DFT results

WSiC₂ in No. 122 (+2% biaxial strain in the (001) plane) was studied in GGA-PBEsol, where its density of states within about 0.2 eV of the Fermi level equals 0.686 states/eV per atom, its energy relative to the unstrained cell equals 8.677 meV/atom and its mean in-plane stress, positive in tension equals 5.809 GPa. Within PET-OMat-S+D3(BJ) (machine-learned potential), ferroelectric LN in No. 161 (+1.6% uniaxial strain along [0001]) is found to have a volume of 11 Å³ per atom. When unstrained LiNbO3 (R3c) is measured, the volume is 10.63 Å³/atom (293 K, diffraction). Within GGA-PBEsol, ZrCo₇Si₈ in No. 47 is found to have a density of 6.572 g/cm³, a mean distance to the nearest neighbour of 2.365 Å, a lattice constant a of 3.736 Å, a lattice constant b of 6.243 Å, a lattice constant c of 7.891 Å and a mean distance from the Co site to its 12 nearest neighbours of 2.536 Å. RuNiSi4 in R-3m (at 3 GPa) was studied in GGA-PBE, where its density of states within about 0.2 eV of the Fermi level equals 0.348 states/eV per atom. TiMoN2F4 in Amm2 was studied in PBE+D3(BJ) (remark: doubtful), where its hole mass (harmonic mean over directions) equals 0.630 m_e. Within GGA-PBE, TaNbAsP in Imm2 is found to have a lattice constant a of 3.375 Å, a lattice constant b of 3.435 Å, a lattice constant c of 11.58 Å, a density of 9.392 g/cm³, a mean distance to the nearest neighbour of 2.562 Å and a shortest distance from Ta to its first shell of neighbours of 2.569 Å. zinc-blende SiGe in F-43m was studied in LDA, where its lattice constant a equals 5.498 Å, its density equals 4.026 g/cm³ and its mean distance to the nearest neighbour equals 2.381 Å. AgInPt₃O₈ in No. 160 was studied in GGA-PBEsol, where its volume equals 13 Å³ per atom. Ca3MnReO7 in I4mm was studied in TPSS, where its calculated band gap equals 0.0 eV. Within GGA-PBE, ordered W₀.₈₇₅Mo₀.₁₂₅ in No. 115 is found to have a lattice constant a of 5.084 Å, a lattice constant c of 5.065 Å, a density of 17.54 g/cm³, a mean distance to the nearest neighbour of 2.612 Å, a shortest distance from W to its first shell of neighbours of 2.532 Å and a longest distance from W to its first shell of neighbours of 3.113 Å. Within PET-OMat-S (machine-learned potential), zinc tungsten oxide in No. 15 (remark: doubtful: it includes the strain energy of another functional's geometry) is found to have an energy relative to the P2/c structure of 55.81 meV/atom. Li₂TaNbO₆ in No. 148 (+1% uniaxial strain along [1-100]) was studied in HSE06@PBE, where its calculated band gap equals 4.8 eV. Within SevenNet-0 (machine-learned potential), Pb2InNbO6 in Amm2 (+2% biaxial strain in the (100) plane) is found to have an energy relative to the unstrained cell of 3.030 meV/atom and a mean in-plane stress, positive in tension of 1.493 GPa. Ba₂PbTi₃O₉ in No. 123 was studied in GGA-PBEsol, where its calculated smallest direct gap equals 1.942 eV. Within rev-vdW-DF2, ordered In₀.₇₅Ga₀.₂₅Se in No. 156 is found to have a lattice constant a of 3.983 Å, a lattice constant c of 16.74 Å, a density of 5.271 g/cm³, a mean distance to the nearest neighbour of 2.627 Å, a shortest distance from In to its first shell of neighbours of 2.637 Å and a longest distance from In to its first shell of neighbours of 2.801 Å. Within GGA-PBE, MnRhGe in No. 46 is found to have a volume of 15 Å³ per atom. As measured, it has a volume of 14.71 Å³/atom (diffraction). Within GGA-PBEsol, ZrNbB₄ in No. 191 (on the lattice of TiNbB4) is found to have a density of states within about 0.2 eV of the Fermi level of 0.199 states/eV per atom, a shear modulus (Hill average) of 294.7 GPa, a Young's modulus (Hill average) of 705.9 GPa, an elastic constant C11 of 764.4 GPa, an elastic constant C12 of 152.8 GPa and an elastic constant C13 of 256.6 GPa. YSc₆AlN₈ in No. 12 was studied in GGA-PBE, where its volume equals 12 Å³ per atom. Within HSE03, boron monophosphide in No. 187 (started as P-6m2) is found to have a calculated band gap of 0.8 eV. Experiment gives BP (zinc blende, F-43m) a band gap of 2.0 eV. LaBiAl₂O₆ in No. 44 was studied in GGA-PBEsol (remark: doubtful), where its hole mass (harmonic mean over directions) equals 2.149 m_e. CrAlO₂Cl₂ in No. 25 (+1.5% uniaxial strain along [010]) was studied in SCAN (remark: doubtful), where its electron effective mass equals 1.60 electron masses. Within PET-OMat-S (machine-learned potential), bismuth disulfide in No. 205 (remark: doubtful: it includes the strain energy of another functional's geometry) is found to have a formation energy of 0.0 eV per atom. Within LDA, Sr2Br3I in P-6m2 (+1.5% biaxial strain in the (10-10) plane) is found to have a lowest optical phonon at the zone centre (negative if imaginary) of 13.77 cm⁻¹, a mean electronic relative permittivity of 2.841 and a long-wavelength refractive index (mean over directions) of 1.686. Within optB88-vdW, TaSiC₂ in No. 186 (remark: doubtful: it includes the strain energy of another functional's geometry) is found to have a formation energy of 0.0 eV per atom.